Calculated properties

We ran r2SCAN on AlBGaSb₃ (Cm) and found that its cell volume per atom is 25.1 A^3/atom.

When Ca₃Ge₅P₆Sn (Cm) is calculated with HSE06, the electronic density of states near the Fermi level (within about 0.4 eV) is 0.072 states/eV per atom.

We ran r2SCAN on Ir₂Ni (Fmmm) and found that its electronic density of states near the Fermi level (within about 0.4 eV) is 1.167 states/eV per atom.

When Hf3S5Se (Cm) is calculated with rev-vdW-DF2, the directionally averaged hole effective mass (harmonic mean) is 0.317 m0.

We ran PBEsol+DMFT on PbCuAsS4 (I-4) (I-4 order with 33% unlike pairs) and found that its calculated band gap is 0.00 eV.

When AlCu₆Ti₅ (Immm) ((010) biaxial strain, ε = +0.8%) is calculated with PBEsol, the electronic density of states near the Fermi level (within about 0.4 eV) is 0.933 states/eV per atom, the spin polarization around the Fermi energy is 8.09 %, the largest atomic spin magnetic moment is 0.749 μ_B, the total energy per atom referenced to zero strain is 0.567 meV atom⁻¹ and the mean biaxial stress (tension positive) is 0.873 GPa.

When alpha-quartz SiO2 (P3221) is calculated with HSE06@PBE, the calculated lowest direct band-gap energy E_dir is 8.091 eV. Measurements on SiO2 (P42/mnm) find an optical gap of 8.75 eV (single crystal, 290 K, optical absorption threshold).

We ran WC on CGa₃NP₂Si (Pm) and found that its calculated band gap is 0.38 eV.

We ran r2SCAN-L on Hf₃In₂ (R3̄m) and found that its electronic density of states near the Fermi level (within about 0.2 eV) is 0.939 states/eV per atom.

We ran PET-MAD-S 1.6 (machine-learned potential) on AlCsP₂Zn (C2/m) and found that its E_form is -0.63 eV/atom.

We ran r2SCAN on C₆H₁₂N₂O₄ (P1̄) and found that its calculated lowest direct band-gap energy E_dir is 3.590 eV.

When ordered In₀.₂₅Al₀.₇₅P₀.₅Sb₀.₂₅As₀.₂₅ (Cm) ((100) biaxial strain, ε = -2%) is calculated with HSE06 (remark: doubtful), the average electron effective mass is 0.31 m0.